First-principles data

crystal	symmetry	case	experimental value	functional	volume [Å³/atom]
Pd2ZrMg	Fm-3m	-	-	LAK	18.2
SnTeS4	P-1	-	-	HSE06+D3	24.4
Co3Ni8	C2/m	-	-	SevenNet-l3i5 (machine-learned potential)	10.8
K3Ag3SbAs	R3m	-	-	PET-OMat-S (machine-learned potential)	30.7
Ni2PtCu5	I4/mmm	-	-	SevenNet-l3i5 (machine-learned potential)	12.0
YSH	P-6m2	-	-	MACE-MPA-0 (machine-learned potential)	15.4
Ni2CaBaSi2	P4mm	-	-	OFR2	22.5
Co5Ge	Cmmm	-	-	PBEsol	10.7
Ni3Pt2Pd3	R3m	-	-	PET-OMat-S (machine-learned potential)	13.9
MnN	I4/mmm	+2% biaxial strain in the (001) plane	-	r²SCAN	9.5
CuFr4Br3	Cmmm	-	-	HSE06	53.3
GaB4P5	R3m	-0.5% biaxial strain in the (0001) plane	-	PBEsol	12.9
NiTi6As2	P-62m	-	-	HSE06	15.3
PtZr2HfSe8	P1	-	-	rev-vdW-DF2	24.0
V3CrP4	Pm	+1% biaxial strain in the (001) plane	-	r²SCAN	13.2
Zr2LaGe	Cmcm	-	-	PBEsol	24.0
Nb6Ta	I4/mmm	+1.6% biaxial strain in the (001) plane	-	HSE06	18.1
RuSr2LiO6	I4/m	-	-	r²SCAN	11.9
W2Ta2S7Te	P3m1	-	-	rev-vdW-DF2	19.3
GaInLa	P6_3/mmc	-	-	PET-OMAD-S (machine-learned potential)	25.1
CsCl-type LaSb	Pm-3m	-	LaSb (Fm-3m): volume = 33.93 Å³/atom (diffraction)	MS0	30.5
Zr2TaSe4Te2	P3m1	-	-	r²SCAN+D3(BJ)	26.9
PtNiGe4	P2_12_12	-	-	HSE06	16.5
SeO3	Cmcm	at 2 GPa	SeO3 (P-421c) at ambient pressure: volume = 15.32 Å³/atom (diffraction)	HSE06+D3	17.4
C10H10O4Te2	P-1	at 0.5 GPa	-	rVV10	10.9
Ag5ZrHf4	P4/mmm	-	-	r²SCAN	19.3
C18H12CuS12	P-1	+0.75% biaxial strain in the (010) plane	unstrained C18H12CuS12 (P-1): volume = 12.90 Å³/atom (293 K, diffraction)	r²SCAN+D3(BJ)	12.6
NbCa2N3	C2/c	-	-	SevenNet-l3i5+D3(BJ) (machine-learned potential)	15.5
Hg2CdMgTe4	P3m1	-	-	HSE12	34.7
NbTiC	P3m1	P3m1 order with 50% unlike pairs	-	SOGGA11	13.8
rock-salt CdS	Fm-3m	at 5 GPa	CdS (F-43m) at ambient pressure: volume = 24.81 Å³/atom (diffraction)	r²SCAN	19.3
RuTi2Ge2	P4/mbm	-	-	BEEF-vdW	15.7